{"formula": "RhLaBa2(101) slab", "sg": "No. 129", "case": "slab thickness = 12.0 Å", "xc": "r²SCAN", "work function [eV]": 2.37}
{"formula": "TaHfSi(100) slab", "sg": "No. 129", "case": "slab thickness = 5.7 Å", "xc": "PBEsol", "work function [eV]": 4.16}
{"formula": "MgNi2In", "case": "(10-10) film, about 11 Å thick (on the ordered crystal's own axes), with Tl for the outermost In", "xc": "HSE06", "work function [eV]": 4.36}
{"formula": "In3La5(101) slab", "sg": "No. 140", "case": "slab thickness = 5.5 Å", "xc": "PBEsol", "work function [eV]": 3.06}
{"formula": "ZrHf2CN2(010) slab", "sg": "No. 71", "case": "slab thickness = 11.4 Å", "xc": "PBEsol", "work function [eV]": 2.64}
{"formula": "Al3Ni2Ru3Ti2(110) slab", "sg": "No. 99", "case": "slab thickness = 8.5 Å", "xc": "r2SCAN+rVV10", "work function [eV]": 4.75}
{"formula": "Hf3RhCu2", "sg": "P4/mmm", "case": "(110) surface, 9.2 Å film", "xc": "HSE06", "work function [eV]": 3.94}
{"formula": "Au6MgBa2Si(11-20) slab", "sg": "No. 166", "case": "slab thickness = 10.1 Å", "xc": "vdW-DF3-opt1", "work function [eV]": 4.15}
{"formula": "Cu4Mg2Ca", "case": "(100) slab, roughly 13 angstroms thick, using the ordered phase's crystallographic axes, outermost copper atoms replaced by cobalt", "xc": "HSE06", "work function [eV]": 3.87}
{"formula": "Sn2GeSi(10-10) slab", "sg": "No. 164", "case": "film thickness: 14.6 Å, termination: H", "xc": "r²SCAN", "work function [eV]": 4.20}
{"formula": "Ga2PSb", "case": "(010) slab, thickness ≈ 7 Å, indexed as {11-20} in the underlying hexagonal cell", "xc": "HSE06", "remark": "doubtful: this k-mesh is coarse for a metal", "work function [eV]": 4.68}
{"formula": "ZnTa8(110) slab", "sg": "No. 139", "case": "slab thickness = 13.6 Å", "xc": "vdW-DF2", "work function [eV]": 5.02}
{"formula": "Cu2Ag3(110) slab", "sg": "No. 123", "case": "slab thickness = 8.0 Å", "xc": "r2SCAN+SOC", "work function [eV]": 4.32}
{"formula": "MoUC2(001) slab", "sg": "No. 62", "case": "slab thickness = 16.5 Å", "xc": "HSE06", "work function [eV]": 5.01}
{"formula": "HgSnBi2", "sg": "Fm-3m", "case": "(110) surface, 5.4 Å film", "xc": "HSE06", "remark": "doubtful", "work function [eV]": 4.08}
{"formula": "BiSnAu2(100) slab", "sg": "No. 59", "case": "slab thickness = 6.6 Å", "xc": "vdW-DF3-opt1", "work function [eV]": 4.63}
{"formula": "IrAsTe", "sg": "Pmn21", "case": "(100) surface, 17.7 Å film", "xc": "LDA", "work function [eV]": 5.12}
{"formula": "CdPt2Ca2", "case": "(010) slab, film thickness ~9 Å", "xc": "mBEEF", "remark": "doubtful", "work function [eV]": 3.46}
{"formula": "Cu3Au-type Pt3Ti(311) slab", "case": "slab thickness = 3.5 Å", "xc": "r2SCAN+SOC", "work function [eV]": 4.74, "experiment": "Pt3Ti (Pm-3m): work function 5.02 eV (single crystal, (111) face, ultraviolet photoelectron spectroscopy)"}
{"formula": "In2ZnBa5", "case": "(010) slab, roughly 7 angstroms thick, using the ordered phase's crystallographic axes, outermost barium atoms replaced by calcium", "xc": "PBEsol", "work function [eV]": 2.77}
{"formula": "VMgGe(100) slab", "sg": "No. 129", "case": "slab thickness = 9.5 Å", "xc": "PBEsol", "work function [eV]": 4.33}
{"formula": "InAu2Mg4(10-11) slab", "sg": "No. 166", "case": "slab thickness = 4.0 Å", "xc": "PBEsol", "work function [eV]": 3.30}
{"formula": "Au2Pd(10-11) slab", "sg": "No. 166", "case": "slab thickness = 6.1 Å", "xc": "r²SCAN", "work function [eV]": 5.05}
{"formula": "ZnNiIrSr", "case": "(11-20) slab, roughly 8 Å in thickness, outermost Ir sites occupied by Ru", "xc": "vdW-DF2", "work function [eV]": 3.41}
{"formula": "Ag2Al7", "sg": "P-31m", "case": "(11-20) surface, 10.2 Å film", "xc": "optB88-vdW", "work function [eV]": 4.06}
{"formula": "SnRhY2(100) slab", "sg": "No. 11", "case": "slab thickness = 17.4 Å", "xc": "r²SCAN", "work function [eV]": 3.82}
{"formula": "CuHf3C(110) slab", "sg": "No. 63", "case": "slab thickness = 12.6 Å", "xc": "HSE06", "work function [eV]": 3.13}
{"formula": "InCuAuY", "case": "(110) slab, roughly 10 Å in thickness, outermost Au sites occupied by Cd", "xc": "r²SCAN", "work function [eV]": 4.12}
{"formula": "TaNb2", "sg": "I4/mmm", "case": "(001) surface, 19.7 Å film", "xc": "MS-PBEl", "work function [eV]": 3.52}
{"formula": "Cu2CaBaSi2(11-20) slab", "sg": "No. 164", "case": "slab thickness = 8.2 Å", "xc": "PBEsol", "work function [eV]": 3.48}
{"formula": "Pd2Mo(110) slab", "sg": "No. 63", "case": "slab thickness = 8.3 Å", "xc": "r²SCAN", "work function [eV]": 4.11}
{"formula": "PdGeSe4", "case": "neutral v_Pd in a sheet, supercell size: 36 atoms", "xc": "LDA", "work function [eV]": 5.91}